Computed values

Ru2HfCrLa4O12 [P21/c, #14] by r2SCAN → ΔHf -2.9 eV/atom
Tl2SiF6(10-11) surface [R-3m, #166] by r2SCAN → ionisation energy 7.4 eV
Hf2ON2(11-1) surface [C2/c, #15] by r2SCAN → ionisation energy 4.6 eV
MoYN3 [C2/c, #15] by r2SCAN (on a learned potential's structures, which DFT didn't relax again where its forces were small, with any size correction from that potential's own relaxations) → diffusion barrier of interstitial copper along the most favourable path 0.79 eV
Ba2SrTeO6 [C2/m] by HSE06 → calculated bandgap energy 5.4 eV
Hf30AuSbC15TeBr28 [Cm, #8] by r2SCAN (remark: the magnetic order is undecided) → total magnetic moment per atom 0.0 μ_B/atom
Eu2Sr21O24 [P2/m, #10] by r2SCAN (remark: the magnetic order is undecided) → total magnetic moment per atom 0.3 μ_B/atom
L12 AlNi3 by r2SCAN → maximum local magnetic moment 0.36 μB, saturation magnetization 0.24 T, magnitude of the spin polarisation P at the Fermi energy 60 %, energy of the lowest non-ferromagnetic order relative to the ferromagnetic state 27 meV per magnetic atom; vs measured: ordered moment = 0.075 μB (cubic Cu3Au type (L1_2), for Ni, magnetisation), saturation moment per atom = 0.0563 μB (magnetization measurement)